compound & symmetry & measured & functional & remark & energy of formation [eV per atom] \\
\hline
Sn2Ge3SeTe4 & R3m & - & MACE-MPA-0 (machine-learned potential) & - & -0.21 \\
K$_{2}$SiAs$_{2}$ & Ibam, no. 72 & - & PBEsol & - & -0.45 \\
TiSiO$_{4}$ & P$\bar{4}$2$_{1}$m, no. 113 & - & r2SCAN+D3(BJ)-ATM & - & -3.06 \\
TaW$_{2}$Mo$_{5}$ & P4$_{2}$/mmc, no. 131 & - & PBEsol & - & -0.08 \\
Ti$_{3}$Ta$_{3}$Ge$_{4}$ & Amm2, no. 38 & - & PET-OMat-S (machine-learned potential) & - & -0.55 \\
RuCo$_{3}$Ni$_{2}$Cu$_{2}$ & P$\bar{1}$, no. 2 & - & PBEsol & - & 0.16 \\
PtS$_{2}$ & Fd$\bar{3}$m, no. 227 & PtS2 (P-3m1): formation enthalpy -110 kJ/mol, or -0.381 eV per atom (at 298 K) & MACE-MPA-0+D3(BJ) (machine-learned potential) & - & -0.41 \\
La$_{3}$BiS$_{2}$ & P$\bar{3}$m1, no. 164 & - & vdW-DF-C09 & doubtful: it includes the strain energy of another functional's geometry & -1.89 \\